Simulation summary

Within r²SCANh, CrTaO4 in Pmn2_1, orthorhombic (ferromagnetically ordered) (remark: doubtful: the step to a band edge, which was taken from another method's bands, may not hold here) is found to have a theoretical Eg of 1.65 eV. When CrTaO4 (alloy, P42/mnm) is measured, the band gap is 2.82 eV (UV-vis diffuse reflectance). InScN2 in P3m1, trigonal (P3m1 configuration, 25% heteroatomic pairs) was studied in DFT (PBE), where its theoretical Eg equals 1.24 eV.